Crystal, Symmetry, measured, Theory, Result
Li2ZnGe, F-43m, volume 14.28 Å³/atom (diffraction), DFT (PBEsol), mean atomic volume 14.0 A^3/atom
zincblende AlP, -, thermal conductivity 0.9 W/(cm K) (zincblende), DFT (PBEsol), directionally averaged lattice thermal conductivity κL at 300 K 86.43 W m-1 K-1; directionally averaged lattice thermal conductivity at 300 K without isotope scattering 86.43 W m-1 K-1